Simulation summary

[r²SCAN] La1 O3 Sc1 (space group P3m1): hole mass (harmonic mean over directions) = 2.019 m_e
[PW91] ordered PbZr0.5Ti0.5O3 (space group Amm2): volume = 14.2 Å³ per atom
[r2SCAN+D3(BJ)] 3C-GaP, under 4 GPa: volume = 19.5 Å³ per atom [expt.: GaP (F-43m) at ambient pressure: volume = 20.24 Å³/atom (diffraction)]
[r²SCAN] Ba1 Pt5 (space group P6/mmm): lattice constant a = 5.583 Å, lattice constant c = 4.313 Å, density = 15.87 g/cm³, mean distance to the nearest neighbour = 2.781 Å [expt.: a = 5.51, c = 4.34 Å (quoted from Pearson's handbooks), density = 16.21 g/cm³ (CaCu5 type, X-ray density, X-ray powder diffraction)]
[LDA] Mg1 Se6 Zn5 (space group P3m1), ε_biax = +0.8% in the (10-10) plane: energy relative to the unstrained cell = 0.911 meV/atom, mean in-plane stress, positive in tension = 0.912 GPa
[GGA-PBE] Cd2 S3 Zn1 (space group Imm2), under 1.5 GPa: lattice constant a = 4.022 Å, lattice constant b = 12.14 Å, lattice constant c = 5.750 Å, density = 4.573 g/cm³, mean distance to the nearest neighbour = 2.411 Å, shortest distance from Zn to its first shell of neighbours = 2.338 Å
[vdW-DF2] CdI2-type MgI2, ε_biax = +1.2% in the (0001) plane: mean electron effective mass = 0.26 electron masses
[PET-OMAD-S (machine-learned potential)] Ga1 Ge1 Sc1 (space group P63/mmc): lowest optical phonon at the zone centre (negative if imaginary) = 71.75 cm⁻¹